Simulation summary

When HgZn3S2Te2 (P3m1) is calculated with PBEsol (remark: without LO-TO splitting), the highest zone-center phonon frequency is 310 cm-1.

We ran PBEsol on WCoPt (Imm2) (+2% uniaxial strain along [010], other dimensions held) (remark: without LO-TO splitting) and found that its highest zone-center phonon frequency is 224 cm-1.

When CdAlAsTe (R3m) is calculated with r2SCAN (remark: without LO-TO splitting), the highest zone-center phonon frequency is 313 cm-1.

We ran r2SCAN on NbAuAl₂ (P4/mmm) (+2% biaxial strain in the (100) plane) (remark: without LO-TO splitting) and found that its highest zone-center phonon frequency is 326 cm-1.

We ran r2SCAN on AgIn₃As₂S₂ (P-4m2) (at 4.5 GPa) (remark: without LO-TO splitting) and found that its highest zone-center phonon frequency is 311 cm-1.

When CaBiO₃ (R3) (at 5 GPa) is calculated with r2SCAN+D3(BJ)-ATM (remark: without LO-TO splitting), the highest zone-center phonon frequency is 632 cm-1.

We ran GFN1-xTB (tight binding) on NbTi₅C₆ (P-3m1) (-1.5% uniaxial strain along [0001]) (remark: without LO-TO splitting) and found that its highest zone-center phonon frequency is 637 cm-1.

When CsKPdCl₄ (Pmmm) (+1.5% biaxial strain in the (001) plane) is calculated with r2SCAN (remark: without LO-TO splitting), the highest zone-center phonon frequency is 318 cm-1.

When SrCaPt₂Ga (Imm2) is calculated with r2SCAN (remark: without LO-TO splitting), the highest zone-center phonon frequency is 212 cm-1.

We ran LDA on C₂INO (P-1) (at 8 GPa) (remark: doubtful: it relaxed to a cell whose proportions differ from the given one's by over 8%; without LO-TO splitting) and found that its highest zone-center phonon frequency is 2209 cm-1.

We ran PBEsol on Mg5ZnO6 (P4/mmm) (+1% biaxial strain in the (001) plane) (remark: without LO-TO splitting) and found that its highest zone-center phonon frequency is 656 cm-1.

We ran r2SCAN on VRuCoSi₃ (R3m) (remark: without LO-TO splitting) and found that its highest zone-center phonon frequency is 380 cm-1.

We ran PBEsol on La₂NiZn (Amm2) (-1.5% biaxial strain in the (001) plane) (remark: without LO-TO splitting) and found that its highest zone-center phonon frequency is 188 cm-1.

We ran PET-OMAD-S (machine-learned potential) on CaF2 (Fm-3m) (started as Immm) (remark: without LO-TO splitting) and found that its highest zone-center phonon frequency is 317 cm-1. Experimentally, CaF2 (Fm-3m) has a highest zone-centre phonon of 320 cm⁻¹ (fluorite, Raman spectroscopy).

We ran r2SCAN on BaAl₂O₄ (C2) (remark: doubtful; without LO-TO splitting) and found that its highest zone-center phonon frequency is 971 cm-1.

When Sn2HfSiO6 (R3) (-3% biaxial strain in the (0001) plane, other dimensions held) is calculated with rVV10 (remark: without LO-TO splitting), the highest zone-center phonon frequency is 705 cm-1.

We ran PBEsol on Y₃RuZn₂ (P4/mmm) (remark: without LO-TO splitting) and found that its highest zone-center phonon frequency is 197 cm-1.

When MnNiPdSe₆ (P312) is calculated with rVV10 (remark: not the ground state; without LO-TO splitting), the highest zone-center phonon frequency is 246 cm-1.

We ran PET-OMAD-S (machine-learned potential) on MgCuP (F-43m) (remark: without LO-TO splitting) and found that its highest zone-center phonon frequency is 331 cm-1.

When NbPd2Al (P4/mmm) (at 8 GPa) is calculated with LDA (remark: without LO-TO splitting), the highest zone-center phonon frequency is 348 cm-1.

We ran MACE-MPA-0 (machine-learned potential) on ordered HgS₀.₇₅Te₀.₁₂₅Se₀.₁₂₅ (Pm) (remark: without LO-TO splitting) and found that its highest zone-center phonon frequency is 243 cm-1.

When Sc₃Sb₂S (Immm) is calculated with PET-OMAD-S (machine-learned potential) (remark: without LO-TO splitting), the highest zone-center phonon frequency is 287 cm-1.

We ran PET-MAD-S 1.6 (machine-learned potential) on HgZn₅Te₆ (C222) (remark: without LO-TO splitting) and found that its highest zone-center phonon frequency is 188 cm-1.

We ran MACE-MPA-0 (machine-learned potential) on Zn₃Al (P-6m2) (remark: without LO-TO splitting) and found that its highest zone-center phonon frequency is 153 cm-1.

We ran optPBE-vdW on Ti3Mo2Cu (P4/mmm) (remark: without LO-TO splitting) and found that its highest zone-center phonon frequency is 277 cm-1.

When Hf₃Sn (Pm-3m) (on the lattice of Ti3Sn) is calculated with HSE06 (remark: without LO-TO splitting), the highest zone-center phonon frequency is 221 cm-1.

When SrCaAuSb (F-43m) is calculated with PET-OMAD-S (machine-learned potential) (remark: without LO-TO splitting), the highest zone-center phonon frequency is 154 cm-1.

We ran PBEsol on LuSc₂S₄ (C2/m) (remark: without LO-TO splitting) and found that its highest zone-center phonon frequency is 350 cm-1.

We ran HSE06 on ZrMn₂O₆ (P-31m) (at 5 GPa) (remark: not the ground state; without LO-TO splitting) and found that its highest zone-center phonon frequency is 803 cm-1.

When Bi2O2S (P-3m1) (+2% biaxial strain in the (0001) plane, other dimensions held) is calculated with PET-OMat-S (machine-learned potential) (remark: without LO-TO splitting), the highest zone-center phonon frequency is 373 cm-1.

When VNb₂Pt (P4₂/mmc) is calculated with PET-OMat-S (machine-learned potential) (remark: without LO-TO splitting), the highest zone-center phonon frequency is 323 cm-1.

When BaCaIr2Ge6 (Amm2) (at 12 GPa) is calculated with PBEsol (remark: without LO-TO splitting), the highest zone-center phonon frequency is 297 cm-1.